[PBEsol] MgZnPbSnS4 (P2/m): mean atomic volume = 20.6 A^3/atom
[LDA] Co2GeTi (I4/mmm, no. 139): total magnetic moment per atom = 0.41 Bohr magnetons per atom [experiment: Co2GeTi (phase not stated): saturation moment per atom = 0.485 μB (5 K, SQUID magnetometry)]
[MACE-MPA-0 (machine-learned potential)] Mn2TaTi4V3 (Amm2, no. 38): mean atomic volume = 14.4 A^3/atom
[PBEsol] AlBeGaTe4 (I-4, no. 82), biaxial ε∥ = +0.8%, (001) plane: total energy per atom referenced to zero strain = 0.587 meV per atom, avg. in-plane stress (+ = tension) = 0.511 GPa
[PBEsol] CdTe (P3m1, no. 156): mean atomic volume = 34.2 A^3/atom [experiment: CdTe (F-43m): volume = 34.01 Å³/atom (diffraction)]
[PBEsol] HfRuSc4 (P4/mmm, no. 123): lowest zone-center optical phonon frequency (negative if imaginary) = 58.45 1/cm, phonon resistivity ρph perpendicular to c at room temperature = 69.45 μΩ·cm, phonon-limited electrical resistivity ρc at room temperature = 88.05 μΩ·cm, dimensionless electron–phonon coupling λel-ph = 0.611, electronic mean free path at room temperature = 2.716 nm
[PET-OMat-S+D3(BJ) (machine-learned potential)] Al2GaP3 (Imm2, no. 44), uniaxially strained by +1% along [100]: directionally averaged lattice thermal conductivity κL at room temperature = 40.48 W/m-K, directionally averaged lattice thermal conductivity at room temperature without isotope scattering = 41.38 W/m-K
[PET-MAD-S 1.6 (machine-learned potential)] La3Sn2Zn (P4/mmm, no. 123): elastic stiffness coefficient c44 = 25.40 GPa, ν (Hill average) = 0.362, vL (polycrystal) = 3.111 km s⁻¹, polycrystalline transverse sound velocity = 1.449 km s⁻¹, ΘD (elastic) = 158.0 K